DFT results

| Compound | Space group | Theory | Atomic volume [Å^3/atom] | measured |
|---|---|---|---|---|
| Ag2MgGeS4 | Pc | DFT-r2SCAN | 22.4 | - |
| monoclinic GeNb9O9Cl20F | Cm | DFT-r2SCAN | 21.9 | - |
| trigonal Al2SrGeO6 | P312 | DFT-r2SCAN | 12.3 | - |
| Pd3Au4 | C2/m | DFT-r2SCAN | 16.4 | - |
| ScB12 | Fm-3m | DFT-r2SCAN | 7.8 | volume 7.80 Å³/atom (diffraction) |
| cubic Na3SbTe3 | P213 | r²SCAN+rVV10 | 30.9 | - |
| trigonal titanium dioxide | P-3m1 | B3LYP | 21.1 | TiO2 (P42/mnm): volume 10.41 Å³/atom (diffraction) |
| tetragonal Zn-Ga-Al compound ZnGaAl2 | P4/mmm | vdW-DF-cx | 16.2 | - |
| wurtzite CdS | P63mc | HSE06+D3 | 24.5 | volume 25.12 Å³/atom (diffraction) |
| beta-sodium metavanadate | Pnma | r²SCAN+rVV10 | 13.3 | volume 13.85 Å³/atom (diffraction) |
| ZnGeAs2 | P-42c | r²SCAN+rVV10 | 22.2 | ZnGeAs2 (I-42d): volume 22.40 Å³/atom (diffraction) |
| SrSc4Si5O17 | P21/m | r²SCAN0 | 11.7 | - |